Simulation summary

compound, symmetry, experiment, method, bulk elastic modulus [GPa]
monoclinic Cd2 Hg1 Se2 Te1, Cm, -, PBEsol, 48
Na2RaSnSe4, I-42m, -, PET-MAD-S 1.6 (machine-learned potential), 26
monoclinic Nb1 S2, Cm, "Nb1 S2 (3-layer polytype, R3m): bulk modulus = 57 GPa (powder X-ray diffraction in a diamond anvil cell to 14 GPa)", rVV10, 52
monoclinic Ga3 In1 S1 Se2 Te1, Pm, -, PET-MAD-S 1.6+D3(BJ) (machine-learned potential), 31
trigonal Co1 Ir2 Sc3, P-3m1, -, MACE-MPA-0 (machine-learned potential), 151
orthorhombic Al1 In3 Mg8 Ru4, Imm2, -, PET-OMat-S (machine-learned potential), 78
Fr8Hg2AsP3, Pm, -, PET-MAD-S 1.6 (machine-learned potential), 16
Cs2MgCdAs2, P-4m2, -, PBEsol, 21